| Crystal | Symmetry | Case | Method | Remark | Result | experimental value |
|---|---|---|---|---|---|---|
| TiTaNbCo9 | P4mm | - | DFT (LDA) | doubtful: it includes the strain energy of another functional's geometry | E_f -0.3 eV per atom | - |
| LiNbO3 | Pm-3m | - | DFT-PBE | - | lowest Γ-point phonon frequency excluding acoustic modes (imaginary reported as negative) -249.2 cm^-1; mean high-frequency relative permittivity 6.165 | LiNbO3 (R3c): electronic permittivity = 4.5 (single crystal, at 1060 nm, square of refractive index at 1.06 um) |
| TiV2NbO8 | Pmmm | at 10 GPa | AM05+U | - | net magnetization 0.2 μ_B/atom | - |
| Ba2TiTaO6 | P4/mmm | - | DFT-r2SCAN | - | density of states within about 0.2 eV of the Fermi energy 0.229 states/eV per atom | - |
| PbSnBi2 | R3m | at a pressure of 2 GPa | DFT-r2SCAN | - | density of states within about 0.2 eV of the Fermi energy 0.479 states/eV per atom; average band velocity magnitude at EF 10.77 10⁵ m/s | - |
| W3MoS8 | Pmm2 | - | HSE06@PBE | - | calculated band-gap energy 1.4 eV | Mo0.25W0.75S2 (alloy, P63/mmc): optical gap = 1.9 eV (1 layer, reflectance contrast at room temperature) |
| SnSi5C6 | Cm | - | PET-OMAD-S (machine-learned potential) | - | E_f 0.0 eV per atom | - |
| GaAlN2 | R3m | - | PET-OMat-S (machine-learned potential) | without LO-TO splitting | highest-frequency Γ mode without LO–TO splitting 694 cm^-1 | - |
| VSn2PtS8 | - | ultrathin sheet, ε_biax = +0.8% in plane | DFT-PBEsol | - | net magnetization 0.1 μ_B/atom | - |
| MgZnO2 | P4/mmm | biaxially strained by +3% in the (001) plane, cell otherwise fixed | DFT-PBEsol | - | calculated lowest direct band-gap energy E_dir 2.325 eV | MgZnO2 (alloy, P63mc): band gap = 4.5 eV (film) |
| Ge3HfTi2O9 | P4mm | - | DFT-r2SCAN | - | hole effective mass (harmonic mean over directions) 0.741 m₀ | - |
| Hf4Ti4Si5 | Cmmm | +3% biaxial strain in the (001) plane, other dimensions held | MACE-MPA-0 (machine-learned potential) | doubtful: it relaxed to a cell whose proportions differ from the given one's by over 8% | E_strain 21.83 meV atom⁻¹; mean in-plane stress (negative in compression) 5.991 GPa | - |
| InGaAl2O6 | R3 | ε_[0001] = +0.8%, uniaxial | DFT-PBE | - | calculated band-gap energy 2.9 eV | - |
| NbZrS2Te2 | - | ultrathin sheet | DFT (LDA) | - | work function 5.0 eV | - |
| HfMoCo2Si2 | Pmc21 | +1.5% isotropic strain within the (001) plane | PET-MAD-S 1.6 (machine-learned potential) | - | V/N 13 Å^3/atom | - |
| rock-salt ZnO | Fm-3m | - | HSE06@PBE | - | calculated lowest direct band-gap energy E_dir 3.615 eV | ZnO (wurtzite, P63mc): band gap = 3.37 eV |
| BaAl2HfO6 | P4/mmm | - | HSE06@PBE | - | calculated lowest direct band-gap energy E_dir 4.326 eV | - |
| RuNiAl2 | P4/mmm | - | PET-OMat-S (machine-learned potential) | - | lowest Γ-point phonon frequency excluding acoustic modes (imaginary reported as negative) 160.7 cm^-1 | - |
| vacancy-ordered double perovskite rubidium hexabromostannate | Fm-3m | +1% isotropic strain within the (110) plane | DFT-PBE | doubtful | hole effective mass (harmonic mean over directions) 1.353 m₀ | - |
| TaTiN2 | P4/mmm | - | CHGNet 0.3.0 (machine-learned potential) | - | lowest Γ-point phonon frequency excluding acoustic modes (imaginary reported as negative) -133.5 cm^-1 | - |
| Ga5AlN6 | P3m1 | -1.2% biaxial strain in the (10-10) plane | DFT-r2SCAN | - | V/N 11 Å^3/atom | - |
| 4H-silicon carbide | - | at a pressure of 2 GPa | RPBE | - | calculated band-gap energy 2.3 eV | SiC (4H polytype, P63mc) at ambient pressure: band gap = 3.26 eV |
| Sc2AlGa3N6 | P2/m | on the lattice of Sc2AlIn3N6 | DFT-PBEsol | doubtful: a control may not isolate what it is meant to, or may not be quite as described | calculated band-gap energy 0.5 eV | - |
| Re2Se3Te | P-3m1 | - | optB88-vdW | - | E_f 0.1 eV per atom | - |